First-principles data

HInO2 [P213, no. 198], neutral V_{In}, 64-atom host supercell
functional: HSE
calculated largest Eg near the Fermi energy: 2.824 eV
calculated electronic gap between occupied and empty levels: 2.824 eV
total magnetic moment per cell: 3 μ_B
largest on-site spin moment: 0.814 μ_B
experiment: undoped HInO2 (phase not stated): band gap = 3.7 eV

MgCd6Se3Te4 [R3m, no. 160], neutral V_{Te} (site 2 of 4), 42-atom host supercell
functional: LDA
calculated largest Eg near the Fermi energy: 0.453 eV
calculated electronic gap between occupied and empty levels: 0.453 eV

BaGaBO3F2 [P63/m, no. 176]
functional: r²SCAN
calculated largest Eg near the Fermi energy: 6.021 eV
calculated electronic gap between occupied and empty levels: 6.021 eV

Cu2ZnSnS4 [I-4, no. 82], neutral V_{Sn}, 32-atom host supercell
functional: SCAN
calculated largest Eg near the Fermi energy: 0.486 eV
calculated electronic gap between occupied and empty levels: 0.000 eV

CaGe2O5 [Pbam, no. 55], Ga_{Ge} (5-fold site), 1 in every 8 substituted
functional: PBE0
remark: doubtful
calculated largest Eg near the Fermi energy: 2.758 eV

CaMg2S3 [P-3m1, no. 164], neutral Cu_{i}, 24-atom host supercell
functional: TASK
remark: doubtful: the moment doesn't fit the electron count, so bands are partly filled on this k-mesh
calculated largest Eg near the Fermi energy: 3.314 eV
calculated electronic gap between occupied and empty levels: 0.000 eV

B3Si [Imma], Pd substituting for B (site 2 of 4), 1 in 24
functional: HSE
calculated largest Eg near the Fermi energy: 0.479 eV
calculated electronic gap between occupied and empty levels: 0.000 eV
experiment: undoped B3Si (Imma): band gap = 2.0 eV (diffuse reflectance)

Ga3Al4N7 [C2/m, no. 12], Pb_{Al} (site 2 of 2), 1 in every 16 substituted
functional: HSE
calculated largest Eg near the Fermi energy: 2.198 eV
calculated electronic gap between occupied and empty levels: 0.000 eV

CaV2O6 [C2/m, no. 12], Se_{O} (site 1 of 3), 1 in every 36 substituted
functional: HSE
calculated largest Eg near the Fermi energy: 2.873 eV
calculated electronic gap between occupied and empty levels: 2.873 eV

WMoSe2Te2, neutral W-on-Mo antisite in a sheet, 36-atom cell
functional: r²SCAN
calculated largest Eg near the Fermi energy: 1.192 eV
calculated electronic gap between occupied and empty levels: 1.192 eV

Cs4Rb2SbBi [P-6m2, no. 187]
functional: r²SCAN
calculated largest Eg near the Fermi energy: 0.312 eV
calculated electronic gap between occupied and empty levels: 0.312 eV

antiferroelectric NaCN
functional: r2SCAN0
calculated largest Eg near the Fermi energy: 8.025 eV
calculated electronic gap between occupied and empty levels: 8.025 eV

Sc4C3 [I-43d, no. 220], Rh_{Sc}, 1 in every 16 substituted
functional: HSE
calculated largest Eg near the Fermi energy: 0.873 eV
calculated electronic gap between occupied and empty levels: 0.873 eV

In2GaAl3P6 [Pm, no. 6], neutral V_{Al} (site 1 of 3), 24-atom host supercell
functional: GGA-PBEsol
calculated largest Eg near the Fermi energy: 1.086 eV
calculated electronic gap between occupied and empty levels: 0.000 eV

Pb3Zr2TiO9 [Cm, no. 8], Ag_{Pb} (7-fold site), 1 in every 9 substituted
functional: HSE
calculated largest Eg near the Fermi energy: 2.937 eV
calculated electronic gap between occupied and empty levels: 1.132 eV
total magnetic moment per cell: 1 μ_B
largest on-site spin moment: 0.321 μ_B

SiO2 [C2/m], N substituting for O (site 2 of 8), 1 in 24
functional: GW (G₀W₀@r2SCAN)
remark: doubtful
calculated largest Eg near the Fermi energy: 4.825 eV
experiment: undoped SiO2 (amorphous, fused silica): band gap = 9.0 eV (298 K)